Calculated properties

We ran hybrid DFT (HSE06) on a neutral vacant Zn site (Va_Zn) in TiRuZn in I4mm, tetragonal (27-atom cell) and found that its calculated largest spacing between adjacent energy levels near the Fermi level is 0.443 eV and its calculated HOMO-LUMO gap is 0.000 eV. When a neutral vacant O site (Va_O) (site 1 of 4) in BaThP2O8 in C2/c, monoclinic (48-atom cell) is calculated with DFT-PBEsol, the calculated largest spacing between adjacent energy levels near the Fermi level is 3.782 eV and the calculated HOMO-LUMO gap is 3.782 eV. Measurements on LaGaO3 (Pnma) find a band gap of 4.4 eV. We ran hybrid DFT (HSE06) on rhombohedral LaGaO3 and found that its calculated largest spacing between adjacent energy levels near the Fermi level is 5.497 eV and its calculated HOMO-LUMO gap is 5.497 eV. Measurements on undoped As2S3 (amorphous) find an optical gap of 2.4 eV (Tauc gap, bulk glass, approximate). When a Pb dopant on an As site (Pb_As) (site 1 of 4) in anorpiment (As2S3) in P-1, triclinic (1 in 16) is calculated with B3LYP, the calculated largest spacing between adjacent energy levels near the Fermi level is 2.100 eV and the largest on-site spin moment is 0.145 μB.